## tetragonal SbTe (space group I4/mmm, no. 139)
PET-OMat-S (machine-learned potential) results
remark: without LO-TO splitting
top zone-centre optical mode: 127 cm^-1

## BiSeBr (space group P63mc), +1.5% biaxial strain in the (0001) plane
r²SCAN+D3(BJ) results
remark: without LO-TO splitting
top zone-centre optical mode: 185 cm^-1
experimental value: BiSeBr (Pnma): highest zone-centre phonon = 180 cm⁻¹ (film, Raman)